- Cu2MgIn2Se5 in Cm: DFT-r2SCAN min. optical phonon freq. at Γ (imag. as negative) 38.74 cm-1
- YCuBC in P4/nmm: PET-OMat-S (machine-learned potential) elastic constant C44 73.08 GPa, Poisson's ratio (Hill) 0.258, speed of sound (longitudinal, polycrystalline) 6.515 km/s, transverse wave speed cT in a polycrystalline solid 3.722 km/s, Debye temperature from elastic wave velocities 529.2 K
- InY2AlN4 in I-4: DFT-PBEsol heat of formation -1.05 eV atom⁻¹
- antifluorite Mg2Si: DFT-PBEsol min. optical phonon freq. at Γ (imag. as negative) 260.9 cm-1, orientation-averaged phonon thermal conductivity at 300 K 10.99 W/(m·K), mean κ_lat of the monoisotopic crystal at T = 300 K 11.69 W/(m·K) [lab value: thermal conductivity 7.9 W/(m K) (300 K)]
- Na2AgPO4 in I-42m: DFT-PBEsol V/N 13.6 Å^3/atom
- K2TeS2 in Cmc21, at the lattice parameters of Rb2TeS2: HISS (remark: without LO-TO splitting) maximum zone-center phonon frequency (no LO-TO splitting) 371 cm-1
- Hf3ZrCN3 in Pm-3m: PET-OMat-S (machine-learned potential) modulus of rigidity (Hill average) 155.9 GPa, VRH Young's modulus 386.6 GPa, elastic constant C11 518.5 GPa, elastic constant C12 112.1 GPa, elastic constant C44 130.5 GPa, Poisson's ratio (Hill) 0.240
- BeMgZn2S4 in P-42m, -1.5% biaxial strain in the (100) plane, other dimensions held: DFT-PBEsol calculated direct band gap 2.986 eV
- HfSn2S6 in P-31m: rVV10 V/N 23.7 Å^3/atom
- FrBiN2 in Fd-3m: DFT-r2SCAN min. optical phonon freq. at Γ (imag. as negative) -243.6 cm-1
- LuInO2F2 in Pc: DFT-PBEsol εs 11.5
- TaW4Mo in Cmm2: vdW-DF2 heat of formation -0.04 eV atom⁻¹
- MgRh5 in P-62m, +2% biaxial strain in the (0001) plane: DFT-HSE06 electronic DOS in a window of about ±0.2 eV centered on the Fermi energy 0.627 states/eV per atom, energy difference ΔE with respect to the unstrained lattice 13.90 meV per atom, mean in-plane stress σ∥ (positive = tensile) 7.747 GPa
- TiWGeSi3 in C2: MS2 (remark: doubtful: it includes the strain energy of another functional's geometry) heat of formation -0.26 eV atom⁻¹
- BaZn2Sb in P4mm: r²SCAN+D3(BJ) V/N 28.4 Å^3/atom
- LaGa3Al2 in P-3m1: DFT-PBEsol heat of formation -0.39 eV atom⁻¹
- BaSr5SSe3Te2 in Cm: DD-RSH-CAM calculated direct band gap 3.408 eV
- CaIn2Si2 in P-3m1: DFT-r2SCAN mass per unit volume 4.434 g cm⁻³, ⟨dNN⟩ 2.750 angstrom, lattice parameter a 4.395 angstrom, c-axis lattice parameter 7.296 angstrom, avg. NN distance at the Si site (7 neighbors) 2.887 angstrom
- AuCuGa2Se4 in I-4, on the lattice of AuCuIn2Se4: DFT-r2SCAN ⟨dNN⟩ 2.546 angstrom, avg. NN distance at the Ga site (4 neighbors) 2.529 angstrom
- RbNa2TaSe4 in I-42m, at 4 GPa: DFT-r2SCAN V/N 27.4 Å^3/atom
- Zr2RhHg in P4/mmm: optB86b-vdW (remark: doubtful: it relaxed to a cell whose proportions differ from the given one's by over 8%; without LO-TO splitting) maximum zone-center phonon frequency (no LO-TO splitting) 203 cm-1
- Co3PtGeSi3 in R3, at the lattice parameters of Co3NiGeSi3: DFT-r2SCAN min. optical phonon freq. at Γ (imag. as negative) 146.1 cm-1
- Ca3AgGa2 in P4/mmm: DFT-HSE06 (remark: without LO-TO splitting) maximum zone-center phonon frequency (no LO-TO splitting) 192 cm-1
- Hf2Nb2CN3 in Pmmm, at the lattice parameters of Hf2Zr2CN3: DFT-PBEsol electronic DOS in a window of about ±0.2 eV centered on the Fermi energy 0.397 states/eV per atom